First-principles data

| formula | space group | system | functional | atomic volume [Å³/atom] | experiment |
|---|---|---|---|---|---|
| ErPtSb | F-43m | - | PET-OMat-S (machine-learned potential) | 23.7 | - |
| Ag2GeSSe2 | No. 36 | +2.4% equibiaxial strain in (001) | HSE | 25.4 | - |
| MoO3 | Cc | - | WC | 13.9 | MoO3 (Pnma): volume 12.69 Å³/atom (diffraction) |
| ditungsten boride | No. 140 | at a pressure of 9 GPa | PET-OMat-S (machine-learned potential) | 12.1 | W2B (I4/mcm) at ambient pressure: volume 12.26 Å³/atom (diffraction) |
| ZrTe5 | Cmcm | -1% biaxial strain in the (001) plane | MACE-MPA-0+D3(BJ) (machine-learned potential) | 32.2 | - |
| NiCoRuSi6 | No. 44 | - | GGA-PBEsol | 13.4 | - |
| SnInCo | No. 216 | - | HSE | 19.0 | - |
| Al6Cu | No. 139 | -0.75% equibiaxial strain in (001) | EAM (force field) | 14.9 | - |
| GaNiPtMn | No. 216 | - | PET-OMat-S (machine-learned potential) | 13.7 | - |
| Sc3SbIn2F14 | No. 44 | - | optB88-vdW | 15.4 | - |
| C5H11NO5 | No. 9 | at a pressure of 6 GPa | r²SCAN+D3(BJ) | 6.7 | C5H11NO5 (Cc) at ambient pressure: volume 8.36 Å³/atom (122 K, diffraction) |
| VMnKF6 | No. 149 | -3% equibiaxial strain in (0001) | CHGNet 0.3.0 (machine-learned potential) | 16.6 | - |
| BaSi2 | P6/mmm | - | rev-vdW-DF2 | 25.2 | volume 26.87 Å³/atom (diffraction) |
| Ni5Pd4PtFe2 | No. 6 | +1.5% equibiaxial strain in (001) | EAM (force field) | 12.9 | - |
| PdHf2O | No. 63 | - | BEEF-vdW | 15.3 | - |
| hexagonal tungsten disilicide | No. 180 | ε_[1-100] = -0.8%, uniaxial | r²SCAN | 13.3 | unstrained WSi2 (I4/mmm): volume 13.48 Å³/atom (diffraction) |